First-principles data

We ran r2SCAN+rVV10 on PdIn (space group P213) and found that its shear modulus is 38 GPa and its E-modulus is 105 GPa. We ran DFT (r2SCAN) on Ca7YPd8 (space group Pm-3m) (spin-orbit: if heavy) and found that its r2SCAN square-wire resistivity ρ (w = 8 nm, T = 300 K, any SOC correction included) is 22.0 μΩ·cm. When Li3CrF6 (space group Pna21) is calculated with r2SCAN+U (remark: the magnetic order is undecided), the net spin moment is 0.0 μB per atom. When α-germanium monosulfide is calculated with r2SCAN+D4, the cell volume per atom is 21 Å3/atom. When GeS (Pnma) is measured, the volume is 20.48 Å³/atom (diffraction).